1. AgMgGaTe3 (space group Cm): HSE06 calculated lowest direct bandgap 1.08 eV, calculated SOC-corrected band gap 0.96 eV
2. Cs3Te2S (space group C2/m): HSE06 calculated lowest direct bandgap 1.85 eV, calculated SOC-corrected band gap 1.60 eV
3. Mn2In2O7 (space group Fd-3m): HSE06 calculated lowest direct bandgap 3.15 eV, crystallographic density Dx 6.59 g/cm³, ΔE vs. competing phases -9 meV/atom
4. gallium monosulfide (space group Pnnm): HSE06 calculated lowest direct bandgap 2.93 eV, calculated SOC-corrected band gap 2.65 eV [observed: GaS (P63/mmc): smallest direct gap 2.92 eV (modulated reflectance at room temperature), band gap 2.5 eV]
5. CaZr(BO3)2 (space group R-3): PBE0 calculated lowest direct bandgap 7.12 eV, crystallographic density Dx 3.64 g/cm³, ΔE vs. competing phases 8 meV/atom
6. MgGeO3 (space group Pbca): HSE06 calculated lowest direct bandgap 5.03 eV, crystallographic density Dx 4.25 g/cm³, ΔE vs. competing phases -14 meV/atom [observed: optical gap 5.68 eV (polycrystal, 295 K, diffuse reflectance); MgGeO3 (ilmenite, R-3): density 4.97 g/cm³]
7. hexagonal YGaO3 (space group P63cm): HSE06 calculated lowest direct bandgap 4.77 eV, crystallographic density Dx 5.60 g/cm³, ΔE vs. competing phases 34 meV/atom
8. Ti4SnO10 (space group P-1): HSE06 calculated lowest direct bandgap 3.46 eV
9. AgSbSe (space group Pnma): r2SCANh calculated lowest direct bandgap 0.65 eV, crystallographic density Dx 5.80 g/cm³, ΔE vs. competing phases 16 meV/atom
10. Sr3Ta2O8 (space group C2/c): HSE06 calculated lowest direct bandgap 5.67 eV, calculated SOC-corrected band gap 5.66 eV, crystallographic density Dx 6.28 g/cm³, ΔE vs. competing phases 48 meV/atom
11. lithium metagermanate (space group Cmc21): HSE06+D3 calculated lowest direct bandgap 5.87 eV, calculated SOC-corrected band gap 5.84 eV, crystallographic density Dx 3.66 g/cm³, ΔE vs. competing phases 44 meV/atom [observed: optical gap 6.0 eV, density 3.53 g/cm³ (orthorhombic)]
12. Rb2LiScCl6 (space group Fm-3m): HSE06 calculated lowest direct bandgap 5.35 eV
13. BeB2C2 (space group Pmmn): HSE06 calculated lowest direct bandgap 1.66 eV, crystallographic density Dx 2.35 g/cm³, ΔE vs. competing phases 30 meV/atom
14. Mo2TeSe3 (space group Cmce): HSE06 calculated lowest direct bandgap 1.55 eV, calculated SOC-corrected band gap 1.33 eV [observed: Mo2TeSe3 (alloy, P63/mmc): optical gap 1.42 eV (1 layer, photoluminescence peak)]
15. RbNaSmNbO5 (space group P4/nmm): HSE06 (remark: 4f levels left out) calculated lowest direct bandgap 5.01 eV
16. rosiaite (lead metaantimonate): HSE06 calculated lowest direct bandgap 3.75 eV
17. Cu2HgSnTe3Se (space group Cm): HSE06 calculated lowest direct bandgap 0.35 eV, calculated SOC-corrected band gap 0.14 eV
18. Ti6O11(OH)2 (space group C2/m): HSE06 calculated lowest direct bandgap 4.64 eV
19. Ba12FeRu3O28 (space group P1): HSE06 calculated lowest direct bandgap 0.33 eV
20. Sn2P2S6 (space group P21/c): HSE06 calculated lowest direct bandgap 2.56 eV, calculated SOC-corrected band gap 2.39 eV
21. La3AgGeS7 (space group P63): r2SCANh calculated lowest direct bandgap 3.02 eV, crystallographic density Dx 4.87 g/cm³, ΔE vs. competing phases -37 meV/atom [observed: band gap 2.5 eV (hexagonal), density 4.966 g/cm³ (hexagonal, calculated from X-ray cell)]
22. RbIn3O5 (space group Pnma): HSE06 calculated lowest direct bandgap 3.05 eV, calculated SOC-corrected band gap 3.05 eV, crystallographic density Dx 6.17 g/cm³, ΔE vs. competing phases -9 meV/atom
23. SrTb2O4 (space group Pnma): HSE06 (remark: 4f levels left out) calculated lowest direct bandgap 5.16 eV
24. CuZn3InS5 (space group C2221): HSE06 calculated lowest direct bandgap 2.19 eV, calculated SOC-corrected band gap 2.19 eV